Computed values

rhombohedral Pd4Ag (#166), uniaxially strained by +1% along [11-20]
functional: PET-OMAD-S (machine-learned potential)
volume per atom: 15 A^3/atom

HfTaCN (P3m1)
functional: MACE-MPA-0 (machine-learned potential)
volume per atom: 12 A^3/atom

trigonal Mg3Nb6O11 (#164)
functional: HSE06 hybrid DFT
volume per atom: 12 A^3/atom
expt.: volume 11.80 Å³/atom (diffraction)

vacancy-ordered double perovskite cesium hexaiodoplatinate, (111) biaxial strain, ε = +1.5%
functional: optB88-vdW
volume per atom: 40 A^3/atom
expt.: unstrained Cs2PtI6 (Fm-3m): volume 40.73 Å³/atom (diffraction)

fcc zirconium
functional: MS1
volume per atom: 23 A^3/atom
expt.: Zr (Im-3m): volume 23.72 Å³/atom (diffraction)

cubic TiNb4Mo (#216)
functional: GGA-PBEsol
volume per atom: 18 A^3/atom

orthorhombic Mg3Pt3Zn2 (#71)
functional: PET-OMat-S (machine-learned potential)
volume per atom: 16 A^3/atom

rhombohedral FrK2Hg3Sb2 (#166)
functional: GGA-PBEsol
volume per atom: 33 A^3/atom

In2Te2ClBr (Cm)
functional: HSE06+D3
volume per atom: 37 A^3/atom

rhombohedral Nb5CN4 (#166), at 5 GPa
functional: GGA-PBEsol
volume per atom: 10 A^3/atom

CrPt6Pb (P4/mmm)
functional: r2SCAN meta-GGA
volume per atom: 16 A^3/atom

trigonal PbGe3C2 (#156)
functional: PET-MAD-S 1.6 (machine-learned potential)
volume per atom: 18 A^3/atom